LiY₂AuO₂Te₂ (P4̄m2) by LDA => formation enthalpy -2.20 eV/atom
gallium aluminum nitride GaAl₂N₃ (I4̄m2), +0.8% uniaxial deformation along [100] by HSE06+BSE => BSE refractive index at 589 nm 2.290 [lab value: GaAl2N3 (alloy, P63mc): refractive index = 2.176 (film, in the basal plane, prism coupling at 632.8 nm)]